First-principles data

Crystal  Space group  System  measured  Theory  Remark  Result
AgScTe2  I-42d  -  -  HSEsol  -  theoretical electronic band gap 2.1 eV
SnPb2TeO4Br2  Amm2  +2.4% biaxial strain in the (100) plane  -  r²SCANh  -  theoretical electronic band gap 2.4 eV
ditantalum boride  I4/mcm  +1.5% equibiaxial strain in (001)  unstrained Ta2B (I4/mcm): volume = 13.56 Å³/atom (diffraction)  DFT-r2SCAN  -  average volume per atom 14 Å3/atom
GeH2F2  C2/m  -  -  MS0  -  theoretical electronic band gap 2.8 eV
YLu2As3  I4/mmm  -  -  DFT-r2SCAN  -  density of states within about 0.2 eV of the Fermi energy 0.076 states/eV per atom
La2NiCuGe2  P-6m2  -  -  PET-OMat-S (machine-learned potential)  -  ΔE_f -0.7 eV atom⁻¹
Li4CoSn2S7  C2  -  -  optB86b-vdW  doubtful: the result may owe much to the strain of another method's geometry  CBM effective mass 3.10 m₀
CdZnO2  P3m1  under uniaxial strain of -0.5% in the [1-100] direction  -  DFT-r2SCAN  -  energy relative to the unstrained structure 0.088 meV per atom; uniaxial normal stress (compression negative) -0.382 GPa